When Ca₂ZnN₂ (I4/mmm, No. 139) is calculated with HSE, the volume is 16 Å³/atom. In experiments on Ca2ZnN2 (I4/mmm), the volume is 16.26 Å³/atom (diffraction).
When Cs₂AgTaS₄ (Fddd, No. 70) is calculated with HSEsol, the volume is 32 Å³/atom. Measurements on it find a volume of 32.40 Å³/atom (diffraction).
We ran GGA-PBE on CsScSe₂ (R3̄m, No. 166) and found that its volume is 30 Å³/atom.
We ran GGA-PBE on LaPuSn (I4/mmm, No. 139) and found that its volume is 32 Å³/atom.
We ran r²SCANh on olivine-type Mg₂SiS₄ and found that its volume is 20 Å³/atom.
We ran r²SCAN+rVV10 on NaGaBr₂Cl₂ (Fmm2, No. 42) and found that its volume is 29 Å³/atom.
When KBa₂InS₄ (Ama2, No. 40) is calculated with r²SCAN, the volume is 28 Å³/atom.
When Ni₂ZnSn (Fm3̄m, No. 225) is calculated with GGA-PBE, the volume is 14 Å³/atom.
We ran r²SCAN on SrCu2 (I41/amd) and found that its volume is 22 Å³/atom.
When Mn₅Fe₆Cu₃ (P4mm, No. 99) is calculated with r²SCAN, the volume is 13 Å³/atom.
When RbF (rubidium fluoride) (Pm3̄m, No. 221) is calculated with GGA-PBE, the volume is 21 Å³/atom. As measured, RbF (Fm-3m) has a volume of 22.43 Å³/atom (diffraction).
We ran r²SCAN on BaRh2O4 (R-3m) and found that its volume is 14 Å³/atom.
We ran r²SCAN on alpha-copper(II) orthovanadate (P1̄, No. 2) and found that its volume is 12 Å³/atom. In experiments on Cu3V2O8 (P-1), the volume is 11.98 Å³/atom (diffraction).
When Tl₂Ti₂O₇ (C2, No. 5) is calculated with HSE, the volume is 16 Å³/atom.
We ran r²SCAN on ScNi₂Si₂ (I4/mmm, No. 139) and found that its volume is 14 Å³/atom.
When Sr₂AuAs (Fm3̄m, No. 225) is calculated with r²SCAN, the volume is 28 Å³/atom.
We ran r²SCAN on Mg3WN4 (P-43m) and found that its volume is 20 Å³/atom.
When NiSc₄BN₄ (P4/nmm, No. 129) is calculated with GGA-PBE, the volume is 11 Å³/atom.
When Rb₂GeBr₆ (Fm3̄m, No. 225) is calculated with r²SCAN+rVV10, the volume is 31 Å³/atom.
When KBaRh₄As₄ (Cmmm, No. 65) is calculated with r²SCAN, the volume is 21 Å³/atom.
When V₂CAs MAX phase is calculated with r²SCAN, the volume is 12 Å³/atom.
We ran r²SCAN on Sr₆N₃H₂I (P3̄m1, No. 164) and found that its volume is 22 Å³/atom.
We ran r²SCAN on Li₅NiN₃ (Cm, No. 8) and found that its volume is 9 Å³/atom.
We ran r²SCAN on CsNaSn₂ (I4₁/acd, No. 142) and found that its volume is 47 Å³/atom.